| compound | symmetry | system | functional | remark | result | experiment |
|---|---|---|---|---|---|---|
| tetragonal CoPt(001) slab | P4/nmm | t_film = 7.2 Å | PBEsol | - | mean distance to the nearest neighbour 2.518 Å; distance between the film's outermost nuclei 5.078 Å; shortest distance between two atoms 2.459 Å | - |
| tetragonal Nb₂RhCo₂ | P4/mbm | Rh-site Ag (Ag_Rh), 1 out of 6 | PBEsol | - | density of states within about 0.4 eV of the Fermi level 0.804 states/eV per atom | - |
| trigonal ScNi₂P₂ | P-3m1 | Sc-site Ta (Ta_Sc), 1 out of 6 | PET-OMat-S (machine-learned potential) | - | substitution energy 1.5 eV | - |
| tetragonal CaAg₅In | I-4m2 | neutral interstitial He (Heᵢ), 28-atom simulation cell | r2SCAN | - | largest shift of a host atom 0.580 Å | - |
| tetragonal HfAsP | P4/nmm | - | r2SCAN+SOC | doubtful: it includes the strain energy of another functional's geometry | formation energy -0.9 eV per atom | - |
| hexagonal SmPdZn | P-62m | - | BEEF-vdW | - | formation energy -0.6 eV per atom | - |
| monoclinic LiC₂O₂ | C2/m | - | HSE06 | - | lattice constant a 7.317 Å; lattice constant b 9.504 Å; lattice constant c 3.350 Å | a = 7.107, b = 9.563, c = 3.297 Å (295 K, X-ray powder diffraction, on the paper's own axes) |
| rhombohedral Cs₃SbTe₃ | R3m | - | PBEsol | - | hole mass (harmonic mean over directions) 1.131 m_e | - |
| tetragonal B₄CO₄(110) slab | I-4 | t_film = 12.1 Å | r2SCAN | - | electron affinity 2.4 eV | - |
| monoclinic Sc₅TiAs₆ | C2/m | - | MACE-MPA-0 (machine-learned potential) | - | formation energy -1.3 eV per atom | - |
| orthorhombic Cs₅KS₆ | Amm2 | - | TPSS | doubtful: it includes the strain energy of another functional's geometry | energy of mixing from KS and CsS in the P-62m structure 1.984 meV/atom | - |
| tetragonal Hf₄TiCN₄ | I4/m | neutral native C interstitial (Cᵢ), 30-atom host supercell, chemical potentials taken from the elemental phases | r2SCAN | - | formation energy 3.9 eV | - |